DFT results

When La2FeAlO6 (lanthanum iron aluminum oxide) (Fm-3m) (at 7.5 GPa) is calculated with PBEsol+U, the cell volume per atom is 10.9 Å3/atom.
We ran GGA-PBEsol on In2GaAlS6 (indium gallium aluminum sulfide) (P-6m2) and found that its cell volume per atom is 20.6 Å3/atom.
We ran GGA-PBEsol on TiSiO4 (P2) and found that its cell volume per atom is 15.9 Å3/atom.
We ran GGA-PBEsol on In2GaAl3P6 (indium gallium aluminum phosphide) (P-4m2) (-1% biaxial strain in the (110) plane) and found that its cell volume per atom is 21.7 Å3/atom.
Experimentally, AuCu3 (Pm-3m) at ambient pressure has a volume of 13.08 Å³/atom (diffraction). When L12 AuCu3 (Pm-3m) (at 4 GPa) is calculated with GGA-PBEsol, the cell volume per atom is 12.5 Å3/atom.
When SnZn3O4 (tin zinc oxide) (Cm) is calculated with GGA-PBE, the cell volume per atom is 13.9 Å3/atom.
When MgGeN2 (P3m1) (-1% biaxial strain in the (0001) plane) is calculated with GGA-PBE, the cell volume per atom is 12.1 Å3/atom.
Experiment gives unstrained SiO2 (C2221) a volume of 15.08 Å³/atom (diffraction). We ran PET-OMat-S (machine-learned potential) on orthorhombic tridymite (SiO2) (C2221) (-2.4% biaxial strain in the (100) plane) and found that its cell volume per atom is 14.8 Å3/atom.